DFT results

Formula & Space group & Case & Theory & Remark & Result & lab value \\
\hline
Ge$_{3}$S$_{2}$Se & P-3m1 & - & GGA-PBE & without LO-TO splitting & highest zone-center phonon frequency 248 cm-1 & - \\
Cs$_{2}$CdSeSO$_{6}$ & No. 160 & under 1.5 GPa pressure & DFT-LDA & - & mean electron effective mass 0.63 m_e & - \\
TaRuO$_{4}$ & Cmmm & - & DFT-LDA & - & volume 11 Å³/atom & - \\
NiBe & Pm-3m & - & DFT-LDA & - & density of states within about 0.2 eV of the Fermi level 0.452 states/eV per atom; mean Fermi velocity 4.329 10⁵ m/s & - \\
CsCl-type ruthenium monosilicide & - & -3% uniaxial deformation along [110] & GGA-PBE & - & volume 13 Å³/atom & - \\
OsNbLi$_{2}$O$_{6}$ & R3 & biaxially strained by -1.6% in the (0001) plane & r²SCAN & - & largest spin moment on one atom 2.078 μB & - \\
InScYN$_{3}$ & P3m1 & -2.4% equibiaxial strain in (11-20), other strain components zero & GGA-PBEsol & - & mean distance to the nearest neighbour 2.247 Å; shortest distance from In to its first shell of neighbours 2.263 Å; longest distance from In to its first shell of neighbours 2.327 Å & - \\
AlBNAs & R3m & on the lattice of AlBNP & GGA-PBEsol & - & density of states within about 0.2 eV of the Fermi level 0.386 states/eV per atom & - \\
In$_{4}$AuAg$_{3}$N$_{4}$I$_{4}$ & C2 & -1.2% uniaxial deformation along [010] & GGA-PBE & - & lattice constant a 7.794 Å; lattice constant b 12.84 Å; lattice constant c 7.997 Å; density 6.407 g/cm³; mean distance to the nearest neighbour 2.333 Å; shortest distance from Au to its first shell of neighbours 2.102 Å & - \\
AlInNSb & R3m & +3% [0001]/[1-100] shear strain & PET-OMAD-S (machine-learned potential) & - & energy relative to the unstrained cell 1.527 meV/atom; shear stress 0.740 GPa & - \\
Al$_{2}$InScN$_{4}$ & Pm & - & GGA-PBEsol & doubtful & hole mass (harmonic mean over directions) 2.478 m_e & - \\
Ti$_{3}$HfO$_{8}$ & Immm & biaxially strained by +2.25% in the (001) plane & GFN1-xTB (tight binding) & - & volume 10 Å³/atom & - \\
marcasite-type ruthenium diarsenide & - & +0.75% uniaxial deformation along [010] & GGA-PBEsol & - & hole mass (harmonic mean over directions) 0.282 m_e; energy relative to the unstrained cell 0.998 meV/atom; uniaxial stress, positive in tension 2.667 GPa & - \\
MoWTeSe$_{3}$ & P1 & - & r2SCAN+rVV10 & - & longest distance from Se to its first shell of neighbours 2.542 Å & - \\
BST50 (BaSrTi$_{2}$O$_{6}$) & I4mm & +2% uniaxial deformation along [100] & GLLB-SC & - & calculated band gap 3.8 eV & Ba0.5Sr0.5TiO3 (alloy, Pm-3m): optical gap = 3.96 eV (film) \\
AlCoRhTi & P4mm & - & DFT-LDA & doubtful: it includes the strain energy of another functional's geometry & formation energy -0.7 eV/atom & - \\
Ga3P2As & Cc & -2% biaxial strain in the (001) plane & GGA-PBEsol & - & lattice constant a 6.611 Å; lattice constant b 11.45 Å; lattice constant c 6.786 Å; density 4.729 g/cm³; mean distance to the nearest neighbour 2.339 Å; shortest distance from Ga to its first shell of neighbours 2.321 Å & - \\
AlIn$_{3}$N$_{2}$Sb$_{2}$ & Cmm2 & 3 GPa & revTPSS & - & calculated band gap 0.0 eV & - \\
Ga$_{6}$Sb$_{5}$Bi & P-4m2 & - & PET-OMAD-S (machine-learned potential) & - & elastic constant C44 32.53 GPa & - \\
Ba4BiAs & Cmcm & +2.25% biaxial strain in the (100) plane, other dimensions held & PET-OMAD-S (machine-learned potential) & - & energy relative to the unstrained cell 8.029 meV/atom; mean in-plane stress, positive in tension 1.357 GPa & - \\
Zn$_{3}$S$_{2}$Se & I-4m2 & -1.5% equibiaxial strain in (001), other strain components zero & GGA-PBEsol & - & lowest optical phonon at the zone centre (negative if imaginary) 67.88 cm⁻¹ & - \\
Mo$_{2}$SSe$_{3}$ & - & atomically thin sheet & GGA-PBEsol & doubtful & electron affinity 3.7 eV & - \\
Bi$_{2}$CuAg$_{5}$ & Pmm2 & - & GGA-PBEsol & - & density of states within about 0.2 eV of the Fermi level 0.363 states/eV per atom & - \\
1T-NbTe2 & P-3m1 & +3% biaxial strain in the (0001) plane & optB86b-vdW & - & volume 27 Å³/atom & unstrained NbTe2 (C2/m): volume = 26.20 Å³/atom (diffraction) \\
TiZrN$_{2}$ & R-3m & - & LAK & - & volume 11 Å³/atom & - \\
AlCoTi$_{2}$ & P4/mmm & - & PET-OMat-S (machine-learned potential) & - & bulk modulus 125 GPa & - \\
CaLa2FeO6 & R-3 & +1% uniaxial strain along [0001] & GGA-PBEsol & - & largest spin moment on one atom 1.731 μB; energy relative to the unstrained cell 0.631 meV/atom; uniaxial stress, positive in tension 1.698 GPa & - \\
SnHfSi$_{2}$O$_{8}$ & I-4m2 & - & GGA-PBEsol & - & lattice constant a 6.541 Å; lattice constant c 6.014 Å; density 6.213 g/cm³; mean distance to the nearest neighbour 1.713 Å; shortest distance from Hf to its first shell of neighbours 2.092 Å; longest distance from Hf to its first shell of neighbours 2.243 Å & - \\
ZnMn$_{2}$La$_{7}$ & P4/mbm & - & GGA-PBE & - & volume 30 Å³/atom & - \\
Mo$_{2}$S$_{3}$Te & P3m1 & - & r2SCAN+D3(BJ) & - & volume 19 Å³/atom & - \\
AlGa$_{5}$Sb$_{6}$ & P31m & - & PET-OMat-S (machine-learned potential) & without LO-TO splitting & highest zone-center phonon frequency 290 cm-1 & - \\
SnGeBi$_{4}$Se$_{8}$ & - & atomically thin sheet & HSE & - & calculated smallest direct gap 1.286 eV & - \\